Calculated properties

[DFT-PBEsol] ZrSiC2 (space group P63mc) (remark: doubtful): static εr = 20
[DFT-PBE] Zr2As3PS12 (space group Pm) (remark: doubtful): static εr = 12
[DFT-PBE] Zn2SnGeO6 (space group R3): static εr = 17
[DFT-PBEsol] 2H-ZnS: static εr = 9 [experiment: ZnS (F-43m): static permittivity 8.9 (300 K, oscillator fit to infrared reflectivity)]
[DFT-PBEsol] ordered Cs0.25K0.75F (space group Pm-3m): static εr = 12
[DFT-PBEsol] CaMg3F8 (space group Pm-3m): static εr = 11
[DFT-PBEsol] KLi3PbO4 (space group P-1): static εr = 10
[DFT-PBEsol] MgZnSn2O6 (space group R3): static εr = 13